* VRhCd2 (Fm-3m): MACE-MPA-0 (machine-learned potential) (remark: without LO-TO splitting) highest phonon wavenumber at q = 0 (without LO–TO splitting) 173 cm-1
* W2S3Se, freestanding sheet, in-plane εxx = εyy = +0.75%: HSE06 hybrid DFT calculated bandgap 2.33 eV
* Ge3N4 (#220), +1.2% uniaxial strain parallel to [110]: HSE06@PBE calculated bandgap 3.21 eV
* maricite NaMnPO4 (Pnma), -1.5% biaxial strain in the (100) plane: r²SCAN+rVV10 (remark: not the ground state) calculated bandgap 2.88 eV [measured: unstrained NaMnPO4 (Pnma): band gap 5.18 eV (powder, UV-vis absorption)]
* In (#221): PET-MAD-S 1.6 (machine-learned potential) V/N 27.7 Å3/atom [measured: In (I4/mmm): volume 25.49 Å³/atom (diffraction)]
* NiAs-type CrTe (P63/mmc), spins ferromagnetic: DFT (PBE) max. atomic spin moment ms 3.632 Bohr magnetons [measured: CrTe (NiAs type, P63/mmc): ordered moment 2.45 μB (for Cr)]
* GeZnSSe (#25): WC electronic DOS in a window of about ±0.2 eV centered on the Fermi energy 0.090 states/eV per atom
* ZrTi4N5 (#87): optB88-vdW formation enthalpy -2.15 eV per atom